crystal  space group  case  measured  functional  result
CaCuP  P6_3/mmc  -  a = 4.056, c = 7.805 Å (powder XRD)  GGA-PBEsol  lattice parameter a 3.980 Å; c lattice constant 7.802 Å; ρ 4.176 g/cm^3; nearest-neighbor distance averaged over all atoms 2.537 Å
hexagonal close-packed zinc metal  -  -  a = 2.665, c = 4.947 Å (293 K), density 7.12 g/cm³ (typical engineering figure)  GGA-PBEsol  lattice parameter a 2.612 Å; c lattice constant 4.798 Å; ρ 7.658 g/cm^3; nearest-neighbor distance averaged over all atoms 2.612 Å
zinc-blende ZnO  -  at p = 10 GPa  ZnO (zinc-blende, F-43m) at ambient pressure: a = 4.47 Å; ZnO (zincite, P63mc) at ambient pressure: density 5.6 g/cm³  GGA-PBEsol  lattice parameter a 4.461 Å; ρ 6.087 g/cm^3; nearest-neighbor distance averaged over all atoms 1.932 Å; shortest Zn–X distance (X in the first shell) 1.932 Å; longest Zn–X distance (X = first-shell neighbor) 1.932 Å; volumetric change -5.772 %
AuGeLa  P6_3mc  at p = 0.5 GPa  AuGeLa (P63mc) at ambient pressure: a = 4.462, c = 8.161 Å (diffraction)  r²SCAN  lattice parameter a 4.483 Å; c lattice constant 8.197 Å; ρ 9.510 g/cm^3; nearest-neighbor distance averaged over all atoms 2.799 Å; shortest Ge–X distance (X in the first shell) 2.602 Å; longest Ge–X distance (X = first-shell neighbor) 2.602 Å
B1 sodium hydride  -  at p = 6 GPa  NaH (rock salt, Fm-3m) at ambient pressure: a = 4.89 Å; NaH (rock-salt, Fm-3m) at ambient pressure: density 1.396 g/cm³  GGA-PBEsol  lattice parameter a 4.516 Å; ρ 1.731 g/cm^3; nearest-neighbor distance averaged over all atoms 2.258 Å; shortest Na–X distance (X in the first shell) 2.258 Å; longest Na–X distance (X = first-shell neighbor) 2.258 Å; volumetric change -16.32 %
NaTlO2  R-3m  -2% biaxial strain in the (0001) plane  unstrained NaTlO2 (α-NaFeO2 type, R-3m): a = 3.35, c = 16.5 Å  GGA-PBEsol  lattice parameter a 3.300 Å; c lattice constant 16.74 Å; ρ 8.184 g/cm^3; nearest-neighbor distance averaged over all atoms 2.327 Å; shortest Na–X distance (X in the first shell) 2.436 Å; longest Na–X distance (X = first-shell neighbor) 2.436 Å
Al2BInN4  P-42m  -1% strain applied along the [001] axis  -  GGA-PBEsol  lattice parameter a 4.388 Å; c lattice constant 4.227 Å; ρ 4.808 g/cm^3; nearest-neighbor distance averaged over all atoms 1.768 Å; shortest B–X distance (X in the first shell) 1.647 Å; longest B–X distance (X = first-shell neighbor) 1.647 Å
cubic boron monoarsenide  -  at p = 9 GPa  BAs (F-43m) at ambient pressure: a = 4.777 Å, density 5.22 g/cm³  GGA-PBEsol  lattice parameter a 4.691 Å; ρ 5.517 g/cm^3; nearest-neighbor distance averaged over all atoms 2.031 Å; shortest As–X distance (X in the first shell) 2.031 Å; longest As–X distance (X = first-shell neighbor) 2.031 Å; volumetric change -5.523 %